monoclinic InGa2Al3As5P in Cm, No. 8 was studied in r2SCAN (remark: doubtful: it includes the strain energy of another functional's geometry), where its formation energy equals -0.54 eV/atom. Within PBE+D3(BJ), a nanosheet of 1T-SnSSe (4 layers) (remark: doubtful) is found to have a valence band maximum below the vacuum level of 6.36 eV. Within PBE, monoclinic Mn2AlAs (100) in P2_1, No. 4 (14.1 Å film) is found to have an E_surf of 1.36 J m-2. The (001) surface of C49 TiSi2 in Cmcm (3.5 Å film) was studied in LDA, where its E_surf equals 2.06 J m-2. The (100) surface of ScAlO3 in C2/m (12.5 Å film) was studied in PBEsol, where its valence band maximum below the vacuum level equals 6.49 eV. The (10-11) surface of R8 Si in R-3 (15.1 Å film, hydrogen-capped) was studied in PBE, where its nucleus-to-nucleus film thickness excluding hydrogen atoms equals 14.09 Å and its shortest distance between non-H atoms equals 2.326 Å. Within PBE, trigonal TiCrSe2 (11-20) in P-3m1, No. 164 (5.4 Å film) is found to have a density of states at the Fermi level of 0.359 states/eV per atom, an electron spin polarization in an energy window around E_F of 59.23 % and a highest spin moment of any atom of 3.834 Bohr magnetons. Within r2SCAN+D3(BJ)-ATM, neutral interstitial Li (Li_i) in B1 AgCl (32-atom cell, Ag-rich) is found to have a defect formation energy of -0.57 eV. When YAl2 (Fd-3m) is measured, a = 7.86 Å (MgCu2 type (C15)). Within r2SCAN, cubic Laves phase YAl2 is found to have a cell parameter a of 7.850 Å. rhombohedral C4Si (10-11) in R-3m, No. 166 (9.5 Å film) was studied in LDA, where its calculated E_g equals 0.00 eV. The (11-20) surface of InGaSb2 in P3m1 (8.9 Å film) was studied in RPBE, where its valence band maximum below the vacuum level equals 4.66 eV. When TiO2 (C2/m) is measured, the band gap is 3.0 eV (TiO2 (B), n-type). Within HSEsol, TiO2(B) is found to have a calculated E_g of 4.36 eV. A (010) film of MgZnO2 (about 11 Å thick ({10-10} on the underlying hexagonal axes)) was studied in optB88-vdW, where its EA equals 3.70 eV. Within PBEsol, hexagonal WPb2 (0001) in P6_222, No. 180 (7.6 Å film) is found to have a density of electronic states g(E) within roughly 0.2 eV on either side of the Fermi level of 1.246 states/eV per atom. An Al substitutional on Si (AlSi) in orthorhombic ScNbSi in Fmmm, No. 69 (25% Al) was studied in r2SCAN, where its density of electronic states g(E) within roughly 0.4 eV on either side of the Fermi level equals 0.664 states/eV per atom. Within PBE+D3(BJ), a nanosheet of 2H-NbS2 in P6_3/mmc, No. 194 (1 layer) is found to have a density of electronic states g(E) within roughly 0.2 eV on either side of the Fermi level of 0.858 states/eV per atom. The (111) surface of cubic Ag2O in Pn-3m (10.9 Å film) was studied in PBE+D3(BJ), where its valence band maximum below the vacuum level equals 5.03 eV. In experiments on bulk CaTe (Fm-3m), the optical gap is 4.1 eV. The (110) surface of rock-salt CaTe in Fm-3m (4.5 Å film) was studied in HSE06, where its calculated E_g equals 2.99 eV. Experiment gives C (graphene, P63/mmc) a work function of 4.34 eV (monolayer, film). A sheet of C in Fmmm (1 layer) was studied in rev-vdW-DF2, where its WF equals 4.40 eV. A Sb substitutional on Se (SbSe) (site 1 of 2) in 3R-GaSe (under -1% of biaxial strain in the (0001) plane, 1 in 14) was studied in rVV10 (remark: doubtful: it includes the strain energy of another functional's geometry), where its substitution energy equals 2.04 eV. A neutral Si vacancy (site 2 of 3) in PbSiC2 in P3m1 (36-atom cell) was studied in PBE (remark: doubtful: the moment doesn't fit the electron count, so bands are partly filled on this k-mesh), where its total spin moment m_s of the cell equals 0.682 Bohr magnetons and its highest spin moment of any atom equals 0.100 Bohr magnetons. Within rev-vdW-DF2, monoclinic MnNi2Cl6 in C2/m, No. 12 is found to have a calculated E_g of 0.43 eV. monoclinic Li3Mg2 (001) in C2/m, No. 12 (8.9 Å film) was studied in PBE, where its density of electronic states g(E) within roughly 0.2 eV on either side of the Fermi level equals 0.527 states/eV per atom. Within LAK, a neutral Sn-on-Si antisite (site 1 of 5) in Sn2Ge5Si5 in P1 (36-atom cell, from the pure elements) (remark: doubtful: it includes the strain energy of another functional's geometry) is found to have a defect formation energy of 0.23 eV. Within r2SCAN, Si substituting for In in InGa2P3 in I-4m2 (1 in 5) is found to have a cell parameter a of 3.928 Å, a c-axis length of 16.75 Å, an average distance from the impurity site to the 4 nearest atoms of 2.283 Å and a volumetric strain based on volume per atom of -2.051 %. A neutral Ge-on-Te antisite (next to 3 Sb) in Ge2SbGaTe5 in P3m1 (36-atom cell, from the pure elements) was studied in rev-vdW-DF2, where its defect formation energy equals 0.76 eV. In experiments on V (Im-3m), the work function is 4.3 eV. The (110) surface of V in Im-3m (8.5 Å film) was studied in PBE, where its WF equals 4.76 eV. W in Im-3m was studied in r2SCAN, where its density of electronic states g(E) within roughly 0.4 eV on either side of the Fermi level equals 0.427 states/eV per atom. Cd6S3TeSe2 in P31m was studied in r2SCAN (remark: doubtful: it includes the strain energy of another functional's geometry), where its formation energy equals -0.72 eV/atom. Within r2SCAN, orthorhombic Nb2AsP (010) in Imm2, No. 44 (5.1 Å film) is found to have an E_surf of 2.66 J m-2. hexagonal Mn3Ir (0001) in P6_3/mmc, No. 194 (6.0 Å film) was studied in PBEsol (remark: doubtful), where its E_surf equals 3.23 J m-2. cubic LiPd2Cu in Fm-3m, No. 225 was studied in PBEsol, where its formation energy equals -0.25 eV/atom.